| Crystal | Space group | System | experiment | Theory | Remark | Result |
|---|---|---|---|---|---|---|
| LaMgNiN3 | P21/m | - | - | r2SCAN meta-GGA | - | V/N 15 Å3/atom |
| Fe3Ga5O12 | P-6m2 | - | - | r2SCAN meta-GGA | - | E_form -1.8 eV per atom |
| MnCoSi2 | P21 | - | - | r2SCAN meta-GGA | - | calculated band gap 0.0 eV |
| Mn2GeSe5 | P-3 | - | - | r2SCAN+rVV10 | - | E_form -0.6 eV per atom |
| Ca3NbO5 | P21/c | - | - | r2SCAN meta-GGA | - | E_form -3.1 eV per atom |
| orthorhombic LaVO3 | - | - | - | r2SCAN meta-GGA | - | E_form -3.3 eV per atom |
| MnFe(210) | Pnma | no spin | - | DFT (PBEsol) | - | surface formation energy 3.7 J m⁻² |
| Rb6PbMgSc4S12 | P-1 | start: r²SCAN | - | GW (G₀W₀@r2SCAN) | - | calculated band gap 1.9 eV |
| Bi3GaTe6 | Cm | - | - | r2SCAN+rVV10 | the magnetic order is undecided | total magnetic moment per atom 0.0 Bohr magnetons per atom |
| In2MoO3 | P1 | - | - | r2SCAN meta-GGA | - | V/N 15 Å3/atom |
| TlBiHg4S4 | F-43m | - | - | r2SCAN+rVV10 | - | total magnetic moment per atom 0.0 Bohr magnetons per atom |
| LaAu2InO4 | R3 | - | - | r2SCAN meta-GGA | - | density 9.03 g/cc; decomposition energy ΔE_d (compound minus competing phases) 100 meV/atom; cohesive energy 4.81 eV per atom |
| MnHf2TaN5 | Cmc21 | - | - | r2SCAN meta-GGA | - | total magnetic moment per atom 0.0 Bohr magnetons per atom |
| In5C3 | P-3m1 | - | - | r2SCAN meta-GGA | - | density 5.53 g/cc; cohesive energy 4.26 eV per atom; DOS(E_F) 0.31 per eV per atom |
| Cs8PtAu6 | Fm-3m | - | - | HSE06 hybrid DFT | - | calculated E_g^dir 1.74 eV; calculated electronic band gap E_g with SOC included 1.50 eV |
| Cu4PSe8 | P2/c | no spin | - | r2SCAN+rVV10 | - | E_form -0.1 eV per atom |
| AgFeO(SeO3) | P1 | - | - | r2SCAN+U+rVV10 | - | V/N 13 Å3/atom |
| Ca9Nb7O24(001) | P-1 | - | - | r2SCAN meta-GGA | - | surface formation energy 1.1 J m⁻² |
| Fe2O3 | C2/c | - | volume 10.07 Å³/atom (293 K, diffraction) | r2SCAN+U | - | V/N 11 Å3/atom |
| Na2S5 | Pccn | no spin | Na2S5 (Pnma): volume 23.19 Å³/atom (diffraction) | HSE06 hybrid DFT | - | V/N 26 Å3/atom |
| NiCoSnO5 | P-1 | - | - | r2SCAN+U+rVV10 | - | V/N 10 Å3/atom |
| GeTa2O7 | Pnma | - | - | r2SCAN+rVV10 | - | total magnetic moment per atom 0.0 Bohr magnetons per atom |
| Fe8Ti3O16 | I-42d | - | - | r2SCAN+U | - | V/N 11 Å3/atom |
| HfZrCo4Si2 | P4/mmm | - | - | r2SCAN meta-GGA | - | maximum local magnetic moment 1.19 μ_B; net magnetization 0.44 T; abs((N_↑ − N_↓)/(N_↑ + N_↓)) at E_F 100 %; energetic preference for ferromagnetism over the lowest-lying alternative ordering 146 meV per magnetic atom |